compound & space group & observed & theory & remark & energy of formation [eV per atom] \\
\hline
lithium carbodiimide (Li$_{2}$CN$_{2}$) & #139 & - & LDA & - & -0.85 \\
ZrNbC & R3m & - & r2SCAN+SOC & doubtful: it includes the strain energy of another functional's geometry & -0.63 \\
B2 RuTi & - & formation enthalpy = -154 kJ/mol (by calorimetry) & PBEsol+SOC & - & -0.75 \\
SnCuAuIn & #156 & - & r2SCAN & - & -0.14 \\
TiSi$_{2}$C$_{3}$ & #156 & - & LDA & - & -0.12 \\
Ti3MoAl2N2 & P3m1 & - & PBEsol & - & -1.06 \\
SnKP & #194 & - & r2SCAN & - & -0.12 \\
NbMoN2 & P63/mmc & - & RPBE & - & -0.79 \\
PdNa$_{2}$H$_{2}$ & #139 & - & PET-MAD-S 1.6 (machine-learned potential) & - & -0.31 \\
CuAl & #156 & CuAl (C2/m): formation enthalpy = -9.8 kcal/mol, or -0.212 eV/atom (298 K) & PET-OMAD-S (machine-learned potential) & - & -0.04 \\
HgRb$_{2}$O$_{2}$ & #139 & - & PBE & - & -1.04 \\
O1-lithium titanium disulfide & - & - & PET-MAD-S 1.6 (machine-learned potential) & - & -1.67 \\
HfNb$_{2}$C & #194 & - & r2SCAN & - & -0.38 \\
Hf$_{4}$CN$_{3}$ & #221 & - & PET-OMAD-S (machine-learned potential) & - & -1.76 \\
AlCo$_{2}$Nb & #123 & - & r2SCAN & - & -0.27 \\
GaSbBP$_{3}$ & #156 & - & PBE & - & 0.10 \\
ordered ScSe$_{0.75}$S$_{0.25}$ & #221 & - & optB88-vdW & doubtful: it includes the strain energy of another functional's geometry & -1.81 \\
LiNO3 & R-3c, rhombohedral & formation enthalpy = -483.1 kJ/mol, or -1.001 eV/atom (298 K) & SevenNet-l3i5+D3(BJ) (machine-learned potential) & - & -1.05 \\
HfZr$_{2}$C$_{3}$ & #139 & - & LDA & - & -0.98 \\
Hf$_{2}$CO & #164 & - & PBEsol & - & -1.77 \\
Ru$_{2}$Ge$_{3}$ & #139 & - & PBEsol & - & -0.10 \\
Sn$_{2}$Ir$_{3}$S$_{2}$ & #166 & - & PW91 & - & -0.25 \\
Co3OsAl4 & Im-3m & - & LDA & - & -0.59 \\
AlAg$_{2}$Ti & #99 & - & PET-OMAD-S (machine-learned potential) & - & -0.17 \\